Simulation summary

At the LDA level, ZrSnS2Se2 [Pm] shows a B_0 of 34 GPa.

In the lab, Se (P3121) shows a bulk modulus of 9.1 GPa (hexagonal, 298 K). At the r2SCAN level, Se [P3121] (remark: doubtful: it relaxed to a cell whose proportions differ from the given one's by over 8%) shows a B_0 of 14 GPa.

Experimentally, InSe (3-layer polytype, R3m) has a bulk modulus of 35 GPa (ultrasonic measurement). According to LDA, β-InSe [P63/mmc] has a B_0 of 34 GPa.

According to r2SCAN, LaSc2S4Br [P4/mmm, tetragonal] has a B_0 of 57 GPa.

According to PBEsol, GaAlP2 [P-4m2, tetragonal] (with the lattice vectors of GaAlAs2) has a B_0 of 49 GPa.

Experimentally, NbAs (I41md) has a bulk modulus of 180 GPa (tetragonal, high-pressure XRD). At the PET-OMAD-S (machine-learned potential) level, NbAs [I41md, tetragonal] shows a B_0 of 155 GPa.

According to PET-OMAD-S+D3(BJ) (machine-learned potential), Ga3As2Sb [I-4m2, tetragonal] has a B_0 of 64 GPa.

According to LDA, Al3P2Sb [P3m1, trigonal] has a B_0 of 74 GPa.

According to SevenNet-l3i5 (machine-learned potential), Sc2InAlO6 [P-6m2] has a B_0 of 168 GPa.

When ScN (Fm-3m) is measured, the bulk modulus is 221 GPa (powder, synchrotron XRD in a diamond anvil cell to 53.9 GPa). According to AM05, rock-salt ScN has a B_0 of 212 GPa.

At the PET-OMat-S (machine-learned potential) level, RhAl [P3m1] shows a B_0 of 139 GPa.

At the MACE-MPA-0 (machine-learned potential) level, TaSiC2 [P63mc, hexagonal] shows a B_0 of 163 GPa.

Measurements on BeSe (zinc blende (B3), F-43m) find a bulk modulus of 92.2 GPa (powder, 300 K). According to r2SCAN, BeSe [Fm-3m, cubic] has a B_0 of 92 GPa.

At the vdW-DF2 level, PbTiCl6 [R3, rhombohedral] shows a B_0 of 22 GPa.

According to MACE-MPA-0 (machine-learned potential), LaTaO4 [P2/c, monoclinic] has a B_0 of 134 GPa.

According to PBEsol, GeSn2SSe2 [P3m1, trigonal] has a B_0 of 49 GPa.

Experiment gives GaSb (F-43m) a bulk modulus of 57 GPa. According to RPBE+D3, zinc-blende GaSb [F-43m] has a B_0 of 48 GPa.

According to PBE+D3(BJ), WMoS2Te2 [P-6m2, hexagonal] has a B_0 of 57 GPa.

According to PET-OMat-S (machine-learned potential), CoCu3Al4 [P3m1, trigonal] has a B_0 of 109 GPa.

At the MEAM (force field) level, Fe2CoNi2 [R-3m, rhombohedral] shows a B_0 of 193 GPa.

At the PET-OMat-S (machine-learned potential) level, TlSbTe2 [R-3m, rhombohedral] shows a B_0 of 28 GPa.

According to PBEsol, Ba2HfZrO6 [P4/mmm, tetragonal] has a B_0 of 169 GPa.

At the PBEsol level, Hf2GeSiO8 [Cmm2] shows a B_0 of 234 GPa.

At the PBE level, L12 AuNi3 shows a B_0 of 177 GPa.

According to PET-OMat-S (machine-learned potential), Cd3Hg2S2Te3 [Cm] has a B_0 of 39 GPa.

As measured, GeSe (Pnma) has a bulk modulus of 37.9 GPa. At the LDA level, rhombohedral GeSe shows a B_0 of 56 GPa.

At the LDA level, Ga2AlSbAs2 [P3m1, trigonal] shows a B_0 of 65 GPa.

According to PBEsol, chalcopyrite MgSiAs2 has a B_0 of 63 GPa.

According to PET-OMat-S (machine-learned potential), MnIrGa2 [P4/mmm] has a B_0 of 130 GPa.

At the PBEsol level, Ga2NAs [P-4m2] shows a B_0 of 105 GPa.

In experiments on AlN (P63mc), the bulk modulus is 208 GPa (wurtzite, powder, high-pressure XRD). At the PBEsol level, AlN shows a B_0 of 202 GPa.

According to PET-OMAD-S (machine-learned potential), Al4PSb3 [Pmm2, orthorhombic] has a B_0 of 56 GPa.